* ScInAl2N4 (space group P-4m2), -2.4% biaxial strain in the (100) plane: DFT (PBEsol) (remark: without LO-TO splitting) ω_max(Γ) 749 cm⁻¹
* Cs3Au2Br (space group Immm), at 2 GPa: DFT (PBEsol) (remark: without LO-TO splitting) ω_max(Γ) 108 cm⁻¹
* zinc-blende SiGe (space group F-43m), +3.6% uniaxial strain parallel to [001]: r2SCAN meta-GGA (remark: without LO-TO splitting) ω_max(Γ) 408 cm⁻¹ [observed: Si0.5Ge0.5 (diamond-type random alloy, Fd-3m): highest zone-centre phonon = 490 cm⁻¹ (film, 300 K, Raman scattering)]
* AlZnSbTe (space group R3m), -1% uniaxial strain parallel to [1-100]: r2SCAN meta-GGA (remark: without LO-TO splitting) ω_max(Γ) 323 cm⁻¹